DFT results

CaSe (Fm-3m, No. 225) | LDA (VWN) | calculated min. direct gap: 2.727 eV [measured: smallest direct gap = 4.9 eV (NaCl structure, 2 K, at X)]
HfO8Ti3 (C222, No. 21), under biaxial strain of -3% in the (001) plane | DFT-PBEsol | lattice parameter a: 5.235 Å | lattice constant b: 9.545 Å | c-axis lattice parameter: 5.589 Å | density: 5.353 g/cm3 | ⟨dNN⟩: 1.932 Å | d_min(Ti–first shell): 1.906 Å
erlichmanite (OsS2) | DFT-PBE | V/N: 15.1 Å^3/atom [measured: volume = 14.79 Å³/atom (diffraction)]
TaNb3N4 (P-6m2), +1.5% biaxial strain in the (0001) plane | PET-OMAD-S (machine-learned potential) | energy relative to the unstrained structure: 8.951 meV/atom | average in-plane stress (tensile positive): 8.708 GPa
CoGe2Mo (P21, No. 4), ε_[010] = +2%, uniaxial | DFT-PBEsol | V/N: 13.8 Å^3/atom
CsGaO2 (Fd-3m, No. 227), under 5 GPa | HSE06@PBE | calculated E_gap: 5.21 eV
6H-CSi (P63mc, No. 186), starting from P63mc structure 1 | GFN1-xTB (tight binding) | structural energy difference relative to the R3m form: -4.70 meV/atom
As2BiGa3 (I-4m2, No. 119), in the Ga3P2Bi lattice | DFT-PBE | bulk modulus K: 73 GPa
Bi2CaMn (I-4m2, No. 119), ε_[100] = +3%, uniaxial | DFT-PBEsol | net spin moment: 0.00 Bohr magnetons per atom
CoIrMoNi (Pmmm, No. 47) | DFT-PBEsol | V/N: 12.4 Å^3/atom
As3O14PSi2 (P1, No. 1) | HSE06@PBE | calculated min. direct gap: 4.707 eV
Pt2SSeTe2 (Pm) | LDA (VWN) | mean density of states in a window of roughly ±0.2 eV centred on EF: 0.329 states/eV per atom
Ni2OTe (P4/mmm, No. 123) | DFT-PBEsol (remark: not the ground state) | calculated E_gap: 0.00 eV
Pt (Fm-3m) | LAK | electronic density of states at the Fermi level N(EF): 2.068 states/eV per atom | mean Fermi velocity ⟨vF⟩: 3.785 10⁵ m/s | Hill shear modulus: 34.71 GPa | E_VRH: 98.63 GPa | single-crystal elastic constant C11: 248.9 GPa | single-crystal elastic constant C12: 187.4 GPa [measured: shear modulus = 64 GPa (fcc), Young's modulus = 168 GPa (isotropic), C11 = 346.7 GPa (cubic, single crystal), C12 = 251 GPa (fcc)]
B2N5Sc2Y (Immm, No. 71) | DFT-PBEsol | mean density of states in a window of roughly ±0.2 eV centred on EF: 0.174 states/eV per atom
InSe, ultrathin sheet, +1% equibiaxial in-plane strain | DFT (r2SCAN) | energy relative to the unstrained structure: 1.176 meV/atom | average in-plane stress σ2D (+ tensile, − compressive): 0.347 N/m
CaO6SrTi2 (P4mm, No. 99) | DFT-PBE | V/N: 12.2 Å^3/atom
Ge2Pt (Pnnm, No. 58) | DFT-PBEsol | lattice parameter a: 5.769 Å | lattice constant b: 6.220 Å | c-axis lattice parameter: 2.912 Å | density: 10.82 g/cm3 | ⟨dNN⟩: 2.499 Å [measured: a = 5.779, b = 6.197, c = 2.914 Å (diffraction, on the paper's own axes)]
BaCaO6Ti2 (P4mm, No. 99) | DFT-PBE (remark: doubtful) | hole effective mass (harmonic mean over directions): 1.609 m0
MnSe (I-4m2), -1.2% biaxial strain in the (110) plane | SevenNet-0 (machine-learned potential) (remark: doubtful) | V/N: 26.2 Å^3/atom [measured: unstrained MnSe (P63mc): volume = 24.70 Å³/atom (diffraction)]
AlGaN3Y (Imm2, No. 44), in the InGaAlN3 lattice | DFT-PBEsol | hole effective mass (harmonic mean over directions): 0.566 m0
As2Co2Sr (I4/mmm, No. 139) | MACE-MPA-0 (machine-learned potential) | V/N: 18.4 Å^3/atom
Fe2Co3Ni3 (Pmmm) | DFT-PBE | mean density of states in a window of roughly ±0.2 eV centred on EF: 0.816 states/eV per atom | spin polarization near EF: -57.24 % | maximum local spin moment: 2.675 μ_B
Ga2In2SeTe3 (Fmm2, No. 42) | MACE-MPA-0 (machine-learned potential) | lowest q = 0 optical phonon frequency ν_opt (minus sign if imaginary): -33.57 1/cm